Computed values

Mg$_2$Si$_2$Bi$_3$Sb (space group C2, No. 5) by r2SCAN50+SOC => atomic volume 31.1 A^3/atom
K$_2$Ag$_2$SeTe (space group P-6m2, No. 187) by DFT (r2SCAN) => atomic volume 29.6 A^3/atom
PtLi$_2$In (space group P4/mmm, No. 123) by DFT (LDA) => atomic volume 14.9 A^3/atom
Ba$_2$NiLi (space group R3m, No. 160) by vdW-DF3-opt2 => atomic volume 34.5 A^3/atom
CsZn4P3 (space group P4/mmm), +1.2% uniaxial strain along [001] by MACE-MPA-0 (machine-learned potential) => atomic volume 22.4 A^3/atom [measured: unstrained CsZn4P3 (P4/mmm): volume 21.56 Å³/atom (200 K, diffraction)]
Co$_9$AlGa$_2$ (space group Immm, No. 71) by DFT (PBEsol) => atomic volume 11.0 A^3/atom
YPdAlSi$_2$ (space group I-4m2, No. 119) by DFT (LDA) => atomic volume 16.3 A^3/atom
SrPt$_3$Zn$_2$ (space group P6/mmm, No. 191) by optB88-vdW => atomic volume 18.7 A^3/atom
Mg$_5$ZnS$_2$Te$_4$ (space group P3m1, No. 156), (0001) in-plane biaxial strain of +1.2% by DFT (PBEsol) => atomic volume 29.0 A^3/atom
In$_2$Ga$_2$As$_3$Sb (space group R3m, No. 160) by DFT (r2SCAN) => atomic volume 27.2 A^3/atom
Si$_5$C (space group I-4m2, No. 119) by DFT (PBEsol) => atomic volume 16.3 A^3/atom
TiMoGe$_2$Si$_2$ (space group Amm2, No. 38) by SevenNet-l3i5 (machine-learned potential) => atomic volume 14.8 A^3/atom
MnFe$_2$Ni (space group R-3m, No. 166) by DFT (r2SCAN) => atomic volume 12.2 A^3/atom
A15 Cr$_3$Si, (001) in-plane biaxial strain of -3.6% by SOGGA => atomic volume 10.5 A^3/atom [measured: unstrained Cr3Si (Pm-3n): volume 11.81 Å³/atom (diffraction)]
Ca$_2$LaN$_2$ (space group C2/m, No. 12) by DFT (PBEsol) => atomic volume 21.6 A^3/atom
In4NAs2Sb (space group R3m) by PET-OMAD-S (machine-learned potential) => atomic volume 26.2 A^3/atom
V$_5$Al (space group Cmmm, No. 65) by r2SCAN+SOC => atomic volume 13.6 A^3/atom
NaAu$_2$Cl$_3$ (space group I4/mmm, No. 139) by PET-OMat-S (machine-learned potential) (remark: doubtful: it relaxed to a cell whose proportions differ from the given one's by over 8%) => atomic volume 29.1 A^3/atom
M'-type YTaO$_4$, (010) in-plane biaxial strain of -0.5% by CHGNet 0.3.0 (machine-learned potential) => atomic volume 12.7 A^3/atom [measured: unstrained YTaO4 (P2/c): volume 12.25 Å³/atom (diffraction)]
YPd$_2$Zn (space group Fm-3m, No. 225) by PET-OMAD-S (machine-learned potential) => atomic volume 17.2 A^3/atom
Sr$_2$TaNO$_3$ (space group Cmcm, No. 63) by DFT (r2SCAN) => atomic volume 14.8 A^3/atom
Lu2Pt2Ga (space group C2/m) by HISS => atomic volume 19.8 A^3/atom
InZn$_2$Sn (space group Fm-3m, No. 225) by DFT (PBEsol) => atomic volume 20.6 A^3/atom
WTa$_5$C$_6$ (space group C222, No. 21) by hybrid DFT (HSE06) => atomic volume 13.6 A^3/atom
CaScTaIr2 (space group I-4m2) by optB88-vdW => atomic volume 21.0 A^3/atom
wurtzite BAs (space group P63mc) by GFN1-xTB (tight binding) => atomic volume 13.1 A^3/atom [measured: BAs (F-43m): volume 13.63 Å³/atom (diffraction)]
Ga$_5$P$_2$As$_2$Sb (space group R3m, No. 160), at 6 gigapascals by r2SCANh => atomic volume 21.2 A^3/atom
1T-PdTe$_2$, uniaxially strained by -1.5% along [0001] by DFT (LDA) => atomic volume 23.2 A^3/atom [measured: unstrained PdTe2 (P-3m1): volume 23.90 Å³/atom (113 K, diffraction)]
ZrPt$_2$S$_3$Se$_3$ (space group Cm, No. 8) by r2SCAN+D3(BJ) => atomic volume 21.4 A^3/atom
TaPd$_3$ (space group Pmmn, No. 59) by MACE-MPA-0 (machine-learned potential) => atomic volume 15.5 A^3/atom [measured: TaPd3 (I4/mmm): volume 15.01 Å³/atom (diffraction)]
Na2HgBr3Cl (space group Amm2) by PET-OMAD-S+D3(BJ) (machine-learned potential) => atomic volume 26.3 A^3/atom
beta-ZrSi (space group Cmcm) by vdW-DF2 => atomic volume 18.6 A^3/atom [measured: volume 17.49 Å³/atom (diffraction)]